Mg2CdAs2 (P3m1, no. 156) (start: r²SCAN) was studied in G0W0@r²SCAN, where its least direct gap by G0W0 from r2SCAN equals 1.22 eV and its excess of the least direct gap over the band gap by G0W0 from r2SCAN equals 0.02 eV.
BaPb2F6 (Immm) (start: r²SCAN) was studied in G0W0@r²SCAN, where its least direct gap by G0W0 from r2SCAN equals 7.57 eV and its excess of the least direct gap over the band gap by G0W0 from r2SCAN equals 0.41 eV.
CsAsO2 (Ama2, no. 40) was studied in G0W0@r²SCAN, where its least direct gap by G0W0 from r2SCAN equals 6.24 eV and its excess of the least direct gap over the band gap by G0W0 from r2SCAN equals 0.21 eV.
Within G0W0@r²SCAN, Na3AsS4 (Pmn21, no. 31) (start: r²SCAN) is found to have a least direct gap by G0W0 from r2SCAN of 4.62 eV and an excess of the least direct gap over the band gap by G0W0 from r2SCAN of 0.03 eV.
Within G0W0@r²SCAN, delafossite AgScO2 (R-3m) is found to have a least direct gap by G0W0 from r2SCAN of 4.34 eV and an excess of the least direct gap over the band gap by G0W0 from r2SCAN of 0.64 eV.
Within G0W0@r²SCAN, Cs2SnP2 (Ibam) is found to have a least direct gap by G0W0 from r2SCAN of 2.85 eV and an excess of the least direct gap over the band gap by G0W0 from r2SCAN of 0.31 eV.
Within G0W0@r²SCAN, Mg2ScNbO6 (R3, no. 146) (start: r²SCAN) is found to have a least direct gap by G0W0 from r2SCAN of 6.22 eV and an excess of the least direct gap over the band gap by G0W0 from r2SCAN of 0.13 eV.
Within G0W0@r²SCAN, lucabindiite (KAs4O6Cl) (start: r²SCAN) is found to have a least direct gap by G0W0 from r2SCAN of 5.71 eV and an excess of the least direct gap over the band gap by G0W0 from r2SCAN of 0.00 eV.
LiBe3AlS5 (P1, no. 1) was studied in G0W0@r²SCAN, where its least direct gap by G0W0 from r2SCAN equals 5.36 eV and its excess of the least direct gap over the band gap by G0W0 from r2SCAN equals 0.37 eV.
Within G0W0@r²SCAN, Cd3(BO3)2 (R-3c, no. 167) (start: r²SCAN) is found to have a least direct gap by G0W0 from r2SCAN of 4.07 eV and an excess of the least direct gap over the band gap by G0W0 from r2SCAN of 0.14 eV.
Hg3Cl2 (C2/m, no. 12) (start: r²SCAN) was studied in G0W0@r²SCAN, where its least direct gap by G0W0 from r2SCAN equals 2.67 eV and its excess of the least direct gap over the band gap by G0W0 from r2SCAN equals 0.31 eV.
Within G0W0@r²SCAN, KScO2 (R-3m) is found to have a least direct gap by G0W0 from r2SCAN of 6.85 eV and an excess of the least direct gap over the band gap by G0W0 from r2SCAN of 0.55 eV.
In experiments on LaAlO3 (R-3c), the band gap is 5.6 eV (single crystal, optical measurement). LaAlO3 (I4/mcm, no. 140) was studied in G0W0@r²SCAN, where its least direct gap by G0W0 from r2SCAN equals 5.49 eV and its excess of the least direct gap over the band gap by G0W0 from r2SCAN equals 0.02 eV.
Within G0W0@r²SCAN, TlAuCl4 (C2/c, no. 15) (start: r²SCAN) is found to have a least direct gap by G0W0 from r2SCAN of 3.02 eV and an excess of the least direct gap over the band gap by G0W0 from r2SCAN of 0.00 eV.
Within G0W0@r²SCAN, ThNBr (P4/nmm, no. 129) (start: r²SCAN) is found to have a least direct gap by G0W0 from r2SCAN of 4.59 eV and an excess of the least direct gap over the band gap by G0W0 from r2SCAN of 0.34 eV.
Experiment gives K2PtI6 (P4/mnc) an optical gap of 1.36 eV (powder). K2PtI6 (I4/m, no. 87) (start: r²SCAN) was studied in G0W0@r²SCAN, where its least direct gap by G0W0 from r2SCAN equals 2.06 eV and its excess of the least direct gap over the band gap by G0W0 from r2SCAN equals 0.11 eV.